{"compound": "SiC4H8Br4", "space_group": "P-421c", "method": "HSE", "computed E_gap [eV]": 5.53}
{"compound": "RbGe3As3", "space_group": "Pnma", "method": "DD-r2SCANH with spin-orbit coupling", "computed E_gap [eV]": 1.36}
{"compound": "orthorhombic SiP", "space_group": "Cmc21", "method": "HSE", "computed E_gap [eV]": 1.87, "measured": "band gap 1.71 eV"}
{"compound": "Na5IO6", "space_group": "C2/m", "method": "HSE", "computed E_gap [eV]": 3.98}
{"compound": "chalcopyrite CdSnSb2", "method": "r2SCAN+rVV10", "computed E_gap [eV]": 0.00}
{"compound": "NaYO2", "space_group": "C2/c", "method": "HSE", "computed E_gap [eV]": 5.93}
{"compound": "Na4CdP2", "space_group": "R-3m", "method": "HSE", "computed E_gap [eV]": 1.43}
{"compound": "Ca2Hf3O8", "space_group": "C2/m", "method": "HSE", "computed E_gap [eV]": 5.82}
{"compound": "V3In2C", "space_group": "P4132", "method": "r²SCAN", "computed E_gap [eV]": 0.00}
{"compound": "NbMn2NiAs2", "space_group": "Pmc21", "method": "r²SCAN", "computed E_gap [eV]": 0.00}
{"compound": "Ti7Ni3", "space_group": "P4/mmm", "method": "r²SCAN", "computed E_gap [eV]": 0.00}
{"compound": "Ba2Ta2O7", "space_group": "Fd-3m", "method": "HSE", "computed E_gap [eV]": 2.38}
{"compound": "La3Ni13B2", "space_group": "P6/mmm", "method": "r²SCAN", "computed E_gap [eV]": 0.00}
{"compound": "LiAgF2", "space_group": "R-3m", "method": "HSE", "computed E_gap [eV]": 3.29}
{"compound": "La2ZnPtO6", "space_group": "P21/c", "method": "r²SCAN", "computed E_gap [eV]": 2.10}
{"compound": "NaSr2Ta3O9", "space_group": "P-3m1", "method": "r²SCAN", "computed E_gap [eV]": 0.00}